compound & symmetry & measured & method & cell volume per atom [Å3/atom] \\
\hline
Mg2Pt3Au3 & Pmmm, orthorhombic & - & DFT-r2SCAN & 16 \\
Ho6Cu16Al7 & Fm-3m, cubic & - & DFT-r2SCAN & 16 \\
ordered Zr0.5Ti0.5Br3 & P-1, triclinic & - & r2SCAN+U+rVV10 & 31 \\
TlCeW2O8 & C2/c, monoclinic & - & r2SCAN+U & 14 \\
La2Au3ZnSi4 & P-4m2, tetragonal & - & DFT-r2SCAN & 19 \\
Mn2FePt5 & Cmmm & - & DFT-r2SCAN & 15 \\
D03 TaW3 & - & - & DFT-r2SCAN & 16 \\
CeYb(PO4)2 & C2, monoclinic & - & r2SCAN+U & 12 \\
TlBi4F13 & I-4 & - & DFT-r2SCAN & 15 \\
ordered Hf0.5Zr0.5Al3 & I4mm, tetragonal & - & DFT-r2SCAN & 17 \\
NaCuCl3 & P-1, triclinic & - & r2SCAN+rVV10 & 22 \\
Ca3Al4Si2 & P-62m & - & DFT-r2SCAN & 21 \\
FrAt2 & C2/m, monoclinic & - & r2SCAN+rVV10 & 61 \\
Ca2Pt4Ge3As & P-4m2, tetragonal & - & DFT-r2SCAN & 19 \\
Ac2MnNpO8 & P-1, triclinic & - & DFT-r2SCAN & 15 \\
Fe2(HPO3)3 & P63/m, hexagonal & volume 12.10 Å³/atom (diffraction) & r2SCAN+U & 12 \\